r²SCAN+rVV10 with independent particles and G0W0's gap, at long wavelengths predicts that NbTeI (R3m, no. 160) (gap: G0W0, wavelength: 1064, thickness: 500) has an independent-particle refractive index in the long-wavelength limit of 3.73 and a long-wavelength birefringence in the independent-particle approximation of 0.061. r²SCAN with independent particles and HSE06's gap, at long wavelengths gives HgAsS3 (P-1, no. 2) (gap: HSE06, wavelength: 589, thickness: 500) an independent-particle refractive index in the long-wavelength limit of 2.80 and a long-wavelength birefringence in the independent-particle approximation of 0.144. r²SCAN with independent particles and G0W0's gap, at long wavelengths predicts that MgCdGeSe4 (Pnma, no. 62) (gap: G0W0, wavelength: 589, thickness: 500) has an independent-particle refractive index in the long-wavelength limit of 2.53 and a long-wavelength birefringence in the independent-particle approximation of 0.142. r²SCAN+rVV10 with independent particles and G0W0's gap, at long wavelengths predicts that MgIn2SnP4 (magnesium indium tin phosphide) (I-4, no. 82) (gap: G0W0, wavelength: 589, thickness: 500) has an independent-particle refractive index in the long-wavelength limit of 2.91 and a long-wavelength birefringence in the independent-particle approximation of 0.005. r²SCAN+rVV10 with independent particles and HSE06's gap, at long wavelengths gives KAlO2 (P41212) (gap: HSE06, wavelength: 589, thickness: 500) an independent-particle refractive index in the long-wavelength limit of 1.59 and a long-wavelength birefringence in the independent-particle approximation of 0.002. When KAlO2 (cubic, Fd-3m) is measured, the refractive index is 1.603 (single crystal, at 589 nm). r²SCAN with independent particles and HSE06's gap, at long wavelengths gives LuAlF6 (R-3) (gap: HSE06, wavelength: 589, thickness: 500) an independent-particle refractive index in the long-wavelength limit of 1.39 and a long-wavelength birefringence in the independent-particle approximation of 0.000. r²SCAN with independent particles and HSE06's gap, at long wavelengths predicts that BaCaNb4O8 (barium calcium niobium oxide) (P2_1/m, no. 11) (gap: HSE06, wavelength: 589, thickness: 500) has an independent-particle refractive index in the long-wavelength limit of 2.77 and a long-wavelength birefringence in the independent-particle approximation of 0.752. r²SCAN with independent particles and HSE06's gap, at long wavelengths gives GeICl (P2_1/m, no. 11) (gap: HSE06, wavelength: 589, thickness: 500) an independent-particle refractive index in the long-wavelength limit of 2.27 and a long-wavelength birefringence in the independent-particle approximation of 0.691. r²SCAN with independent particles and HSE06's gap, at long wavelengths predicts that Li2CuAlAs2 (P-4m2) (gap: HSE06, wavelength: 589, thickness: 500) has an independent-particle refractive index in the long-wavelength limit of 3.16 and a long-wavelength birefringence in the independent-particle approximation of 0.031. r²SCAN+rVV10 with independent particles and HSE06's gap, at long wavelengths gives Ge23Si4 (Fd-3m, no. 227) (gap: HSE06, wavelength: 589, thickness: 500) an independent-particle refractive index in the long-wavelength limit of 3.75 and a long-wavelength birefringence in the independent-particle approximation of 0.000. r²SCAN with independent particles and HSE06's gap, at long wavelengths gives KCuHfS3 (Cmcm) (gap: HSE06, wavelength: 589, thickness: 500) an independent-particle refractive index in the long-wavelength limit of 2.54 and a long-wavelength birefringence in the independent-particle approximation of 0.360. r²SCAN+rVV10 with independent particles and HSE06's gap, at long wavelengths gives PbTiO3 (R3m) (gap: HSE06, wavelength: 589, thickness: 500) an independent-particle refractive index in the long-wavelength limit of 2.50 and a long-wavelength birefringence in the independent-particle approximation of 0.103. Experimentally, PbTiO3 (P4mm) has a refractive index of 2.668 (ceramic, at 633 nm, 300 K, ellipsometry). r²SCAN with independent particles and r²SCAN's gap, at long wavelengths gives Cs2SbF7 (Fm-3m, no. 225) (gap: own, wavelength: 589, thickness: 500) an independent-particle refractive index in the long-wavelength limit of 1.64 and a long-wavelength birefringence in the independent-particle approximation of 0.000. r²SCAN+rVV10 with independent particles and r²SCAN+rVV10's gap, at long wavelengths predicts that CsScTe2 (cesium scandium telluride) (P6_3/mmc, no. 194) (gap: own, wavelength: 589, thickness: 500) has an independent-particle refractive index in the long-wavelength limit of 2.78 and a long-wavelength birefringence in the independent-particle approximation of 0.216. r²SCAN+rVV10 with independent particles and HSE06's gap, at long wavelengths predicts that Ge7SiAs8Se8 (Fdd2, no. 43) (gap: HSE06, wavelength: 589, thickness: 500) has an independent-particle refractive index in the long-wavelength limit of 2.97 and a long-wavelength birefringence in the independent-particle approximation of 0.124. r²SCAN+rVV10 with independent particles and HSE06's gap, at long wavelengths predicts that CsScO2 (cesium scandium oxide) (Pna2_1, no. 33) (gap: HSE06, wavelength: 589, thickness: 500) has an independent-particle refractive index in the long-wavelength limit of 1.80 and a long-wavelength birefringence in the independent-particle approximation of 0.004.